1. post-perovskite MgGeO3 (Cmcm), Fe-for-Ge substitution, dopant: Fe, 25%: LDA+U (remark: doubtful) calculated widest gap near the Fermi level 0.900 eV [measured: undoped MgGeO3 (Pbca): optical gap 5.68 eV (polycrystal, 295 K, diffuse reflectance)]